Calculations on GaAl4P5 (Imm2) with SCAN (remark: doubtful) yield an electron band mass of 0.33 m_0.

With MACE-MPA-0 (machine-learned potential), we obtain for ZrPtP2Cl2 (P2/m) a cell volume per atom of 20.9 A^3/atom.

Calculations on ScAl3O6 (P-3m1) (-2% biaxial strain in the (0001) plane) with PET-MAD-S 1.6 (machine-learned potential) yield a cell volume per atom of 9.5 A^3/atom.

Calculations on ScGa2AlO6 (Cm) (at 10 gigapascals) with GLLB-SC yield a calculated E_gap of 5.72 eV.

With DFT-PBEsol, we obtain for Ru4PdNi3Si4 (Pm) (under uniaxial strain of -1% in the [010] direction) a cell volume per atom of 12.2 A^3/atom.

Experimentally, unstrained CoFe (Pm-3m) has a volume of 11.66 Å³/atom (diffraction). With DFT-PBEsol, we obtain for CoFe (Imma) (+1.6% isotropic strain within the (001) plane) a cell volume per atom of 11.1 A^3/atom.

Calculations on CdAlInTe4 (I-4) with DFT-PBE yield a cell volume per atom of 34.9 A^3/atom.

With SevenNet-0 (machine-learned potential), we obtain for SrVBi2 (I4/mmm) a formation energy of -0.24 eV per atom.

Calculations on HgCu4S3Se2 (Cm) with MACE-MPA-0 (machine-learned potential) yield a formation energy of -0.14 eV per atom.

Calculations on Pb2CdS3 (P-3m1) with PET-MAD-S 1.6 (machine-learned potential) (remark: without LO-TO splitting) yield a top zone-centre optical mode of 261 cm-1.

Experiment gives unstrained SnO2 (tetragonal, P42/mnm) a band gap of 3.6 eV. Calculations on cassiterite (SnO2) (+2.4% equibiaxial strain in (110), other strain components zero) with DFT-PBEsol yield a calculated direct band gap of 0.468 eV.

Measurements on LiNbO3 (R3c) find a formation enthalpy of -1342 kJ/mol (rhombohedral, powder, 298 K, oxide melt solution calorimetry with thermochemical cycle). Calculations on ferroelectric LiNbO3 (initial space group Cc) with DFT-PBEsol (remark: doubtful: it includes the strain energy of another functional's geometry) yield a formation energy of -2.55 eV per atom.

With DFT-PBE, we obtain for Co3Ni4Cu (P4mm) a magnetic moment of 0.92 μB/atom.

With HSE06@PBE, we obtain for Ba2SnGeF8 (P4mm) a calculated direct band gap of 4.471 eV.

With MACE-MPA-0 (machine-learned potential), we obtain for WCo3PtPd3 (P-4m2) a Hill shear modulus of 83.36 GPa, a Young's modulus (Voigt–Reuss–Hill average) of 220.1 GPa, a c11 of 270.6 GPa, a c12 of 190.2 GPa, a c13 of 151.1 GPa and a c33 of 309.2 GPa.

Calculations on Al3PAs2 (Cmc21) (+3% uniaxial strain along [010]) with DFT-PBEsol (remark: without LO-TO splitting) yield a top zone-centre optical mode of 407 cm-1.

Calculations on Ga2NP (P3m1) (under uniaxial strain of +2.4% in the [0001] direction) with DFT (LDA) yield a cell volume per atom of 15.5 A^3/atom.

With optB86b-vdW, we obtain for WMo3Te8 (P-6m2) (-3% uniaxial strain along [11-20]) a strain energy per atom of 9.477 meV atom⁻¹ and an axial stress under uniaxial loading (tensile positive) of -4.127 GPa.

With MACE-MPA-0 (machine-learned potential), we obtain for Mg10GeBi (C2) (+2.4% equibiaxial strain in (001), other strain components zero) a strain energy per atom of 6.996 meV atom⁻¹ and a mean in-plane stress σ∥ (positive = tensile) of 1.919 GPa.

Calculations on FeCoNi2B4 (Pm) (under uniaxial strain of -2.4% in the [100] direction) with DFT-PBE yield a length of lattice vector a of 3.832 angstrom, a b of 3.017 angstrom, a lattice parameter c of 5.439 angstrom, a mass density of 7.275 g cm⁻³, a mean nearest-neighbour (NN) spacing of 1.937 angstrom and a shortest center-to-vertex distance in the B coordination polyhedron of 1.787 angstrom.

With DFT-PBEsol, we obtain for Na2TaNbO6 (R-3) a formation energy of -2.64 eV per atom.

Experiment gives Ba2BiTaO6 (R-3) a band gap of 3.2 eV (film, 40 nm, optical absorption). Calculations on Ba2BiTaO6 (Pmm2) with DFT (r2SCAN) yield a calculated direct band gap of 2.659 eV.

With DFT (r2SCAN), we obtain for La2Si2O7 (P21/m) (+1.5% biaxial strain in the (001) plane) (remark: without LO-TO splitting) a top zone-centre optical mode of 1011 cm-1.

Calculations on BAlP2 (P-4m2) with DFT (LDA) yield a B0 of 118 GPa.

Calculations on RbNbO3 (Amm2) (keeping the KNbO3 lattice) with GW (G₀W₀@PBE) yield a calculated E_gap of 3.08 eV.

With DFT-PBE, we obtain for NaK3H4 (Pmmm) a B0 of 15 GPa.

Calculations on Zn8S5Se3 (P3m1) (-1% isotropic strain within the (0001) plane) with DFT (r2SCAN) yield a length of lattice vector a of 3.841 angstrom, a lattice parameter c of 25.59 angstrom, a mass density of 4.676 g cm⁻³, a mean nearest-neighbour (NN) spacing of 2.350 angstrom, a shortest center-to-vertex distance in the Zn coordination polyhedron of 2.321 angstrom and a maximum first-shell bond length around zinc of 2.453 angstrom.

Calculations on Ag2TeO3 (C2/m) with DFT-PBE (remark: doubtful) yield a harmonic mean of the directional hole effective masses of 1.329 m_0.

In the lab, Ni3Fe (Pm-3m) shows a volume of 11.14 Å³/atom (diffraction). Calculations on L12 Ni3Fe with DFT-PBEsol yield a cell volume per atom of 10.6 A^3/atom.

Experimentally, CdCr2S4 (normal cubic spinel, Fd-3m) has an ordered moment of 3 μB (single crystal, for Cr, 2 K, SQUID magnetometry). With DFT-PBEsol, we obtain for spinel CdCr2S4 (Fd-3m) (FM spin arrangement) a maximum local spin moment of 2.712 μ_B.

Calculations on Ti3MoCN (Imm2) with AM05 yield a density of states N(E) averaged over approximately EF ± 0.2 eV of 0.491 states/eV per atom.

With DFT (LDA), we obtain for Fe7Pd (Cmmm) (+1% uniaxial strain along [100]) a calculated E_gap of 0.00 eV.